* ordered Cd0.125Zn0.875S (space group F-43m, no. 216): r2SCAN volume per atom 20.3 A^3/atom
* ZnMnSn2O6 (space group R3, no. 146): HSE06 volume per atom 11.7 A^3/atom
* Ag2CdSnSe3S (space group P1, no. 1): r2SCAN volume per atom 27.1 A^3/atom
* K2Ag2GeSe4 (space group Fddd, no. 70): r2SCAN volume per atom 28.1 A^3/atom
* Nb2Au3 (space group I4/mmm): r2SCAN volume per atom 17.8 A^3/atom
* 3R-tantalum carbosulfide: optB86b-vdW volume per atom 15.9 A^3/atom
* Ni3Al13 (space group R3c, no. 161): r2SCAN volume per atom 14.7 A^3/atom
* Hf3NbO (space group Pm-3m): r2SCAN volume per atom 17.5 A^3/atom
* Cu4In (space group I4/m, no. 87): r2SCAN volume per atom 13.4 A^3/atom
* ordered Ba0.5Sr0.5TiO3 (space group P4/mmm, no. 123): r2SCAN+rVV10 volume per atom 12.2 A^3/atom
* Ta3O2 (space group Aem2, no. 39): HSE06 volume per atom 14.2 A^3/atom
* CdCN2 (space group I-42d): r2SCAN volume per atom 16.7 A^3/atom; vs lab value: CdCN2 (R-3m): volume 13.10 Å³/atom (diffraction)
* Au8Sc7AlS16 (space group R-3m, no. 166), no spin: r2SCANh volume per atom 22.3 A^3/atom
* AuSc3O6 (space group P-1): r2SCAN volume per atom 11.5 A^3/atom
* Zn2BeO3 (space group Imm2): r2SCAN volume per atom 9.9 A^3/atom
* L12 Pd3Au (space group Pm-3m): r2SCAN volume per atom 15.6 A^3/atom
* D03 TbMg3: r2SCAN volume per atom 24.4 A^3/atom; vs lab value: volume 24.27 Å³/atom (diffraction)
* Y2ZnTe (space group Cmcm): r2SCAN volume per atom 26.6 A^3/atom
* Ir (iridium) (space group Pm-3m, no. 221), no spin: r2SCAN volume per atom 14.5 A^3/atom; vs lab value: Ir (Fm-3m): volume 14.15 Å³/atom (diffraction)
* Ca2Mn2C2N (space group C2/m, no. 12): r2SCAN volume per atom 13.5 A^3/atom
* Mg(BF4)F (space group C2/c, no. 15): r2SCAN volume per atom 11.6 A^3/atom
* YHf2In4 (space group I4/mmm, no. 139): r2SCAN+rVV10 volume per atom 22.8 A^3/atom
* Zn8O2(AsO3)(BO3)2(OH)3 (space group C2, no. 5): r2SCANh volume per atom 12.5 A^3/atom
* HfTi2O6 (space group C2/m, no. 12): r2SCAN+rVV10 volume per atom 11.4 A^3/atom
* Au3Bi5Sb (space group P31m, no. 157): r2SCAN volume per atom 28.1 A^3/atom
* Mn3Nb6O11 (space group P-3m1): r2SCAN volume per atom 12.2 A^3/atom
* Sm2Co2Cl (space group R-3m): r2SCAN volume per atom 21.7 A^3/atom
* CuHg2GaTe4 (space group I-42m, no. 121): r2SCAN volume per atom 31.2 A^3/atom
* CaNi7C32O32 (space group R3, no. 146): r2SCAN+rVV10 volume per atom 16.0 A^3/atom
* Sc4P3Se (space group Cmmm): r2SCAN+rVV10 volume per atom 19.0 A^3/atom
* ordered PbZr0.4Ti0.6O3 (space group Cm, no. 8): r2SCAN volume per atom 13.5 A^3/atom
* DyTiGe (space group P4/nmm): r2SCAN volume per atom 20.9 A^3/atom; vs lab value: volume 20.63 Å³/atom (diffraction)